Calculations on Sr$_2$SeBr$_2$ (No. 166) with HSE12 yield a theoretical band gap of 4.74 eV.
Calculations on the (0 1 0) PtLa$_2$Si$_2$ surface (No. 12) (8.6 Å thick film) with TM yield a theoretical band gap of 0.00 eV.
Calculations on TaSr$_3$N$_3$ (No. 63) with evGW@r²SCAN yield a theoretical band gap of 2.06 eV.
With GW (G0W0@r²SCAN), we obtain for Ag$_3$Sc$_3$Te$_2$Se$_4$ (No. 12) a theoretical band gap of 1.45 eV.
With HSE12s, we obtain for the (1 1 0) Mo$_3$Nb surface (No. 225) (4.5 Å thick film) a theoretical band gap of 0.00 eV.
With WC, we obtain for In$_2$GaN$_3$ (No. 9) (remark: doubtful: the gap is so narrow that the bands may be crossed or inverted) a theoretical band gap of 0.06 eV.
Calculations on TlNbOBr4 (C2) with HSE06 yield a theoretical band gap of 1.80 eV.
With HSE06, we obtain for InTlAg$_2$S$_4$ (No. 82) a theoretical band gap of 0.99 eV.
Calculations on the (0 1 0) Hg$_3$S$_2$Se surface (No. 36) (7.3 Å thick film) with PBEsol yield a theoretical band gap of 0.67 eV.
With r²SCAN-L, we obtain for the (10$\bar{1}$1) Sn$_4$AgAu$_2$ surface (No. 166) (11.6 Å thick film) a theoretical band gap of 0.00 eV.
Calculations on a (110)-oriented film of In$_4$MgSr$_5$ (roughly 9 angstroms thick) with r2SCAN yield a theoretical band gap of 0.00 eV.
Calculations on the (10$\bar{1}$1) GaAg$_2$Ca$_4$ surface (No. 166) (4.4 Å thick film) with PBEsol yield a theoretical band gap of 0.00 eV.
With vdW-DF3-opt2, we obtain for rocksalt AlP (No. 225) a theoretical band gap of 0.00 eV. In the lab, AlP (zinc blende, F-43m) shows a band gap of 2.43 eV (298 K).
Calculations on Ni2ZnAl2 (P-3m1) with HSE06 yield a theoretical band gap of 0.00 eV.
With r2SCAN, we obtain for the (100) surface of PbClI (P4/nmm) (7.1 Å film) a theoretical band gap of 2.73 eV.
With HSE06, we obtain for the (1 1 0) HfScN$_2$ surface (No. 123) (9.0 Å thick film) a theoretical band gap of 0.00 eV.
Calculations on the (11-20) surface of IrCo4Ni3 (P3m1) (3.8 Å film) with PBEsol+DMFT yield a theoretical band gap of 0.00 eV.
With HISS, we obtain for the (1 1 0) LiPF$_6$ surface (No. 225) (12.9 Å thick film) a theoretical band gap of 10.64 eV.
Calculations on the (100) surface of Zr2Pt2Ga (C2/c) (8.8 Å film) with HSEsol yield a theoretical band gap of 0.00 eV.
With HSEsol, we obtain for MoP (No. 62) a theoretical band gap of 0.00 eV. Experiment gives MoP (P-6m2) a band gap of 0 eV (a metal, no gap).
With HSE03, we obtain for HfTaSi (P4/mbm) a theoretical band gap of 0.00 eV.
With HSE06, we obtain for EuCo2P2 (I4/mmm) a theoretical band gap of 0.00 eV. Experimentally, EuCo2P2 (I4/mmm) has a band gap of 0 eV (a metal, no gap).
Calculations on a sheet of VPt2SSe5 (Cm) (2 layers) with HSE06+D3(BJ) yield a theoretical band gap of 0.84 eV.
With r2SCAN, we obtain for a (100)-oriented film of Ir$_2$Ti$_2$Y (film thickness ~8 Å, plane indexed on the ordered lattice) a theoretical band gap of 0.00 eV.
With HSE06, we obtain for ZrTiAs2 (P63mc) a theoretical band gap of 0.00 eV.
Calculations on Ga4SeSTe4 (Cm) with HSE06 yield a theoretical band gap of 2.20 eV.
Calculations on the (100) surface of Cs2CaCl2I2 (I4/mmm) (8.1 Å film) with HSE03 yield a theoretical band gap of 4.19 eV.
Calculations on AlCdAsSe (No. 160) with PBEsol+D3(BJ) yield a theoretical band gap of 0.96 eV.
Calculations on a (10-10) film of Mg5Bi (about 8 Å thick ({11-20} on the underlying hexagonal axes), with Cd for the outermost Mg) with r2SCAN yield a theoretical band gap of 0.00 eV.
With HISS, we obtain for the (0 0 1) RhTi surface (No. 63) (8.5 Å thick film) a theoretical band gap of 0.00 eV. Experiment gives bulk RhTi (phase not stated) a band gap of 0 eV (a metal, no gap).
With HISS, we obtain for the (10-10) surface of CdSn3Se4 (R-3m) (3.6 Å film) a theoretical band gap of 0.97 eV.
With HSE06, we obtain for Ti$_4$CP$_2$N (No. 164) a theoretical band gap of 0.00 eV.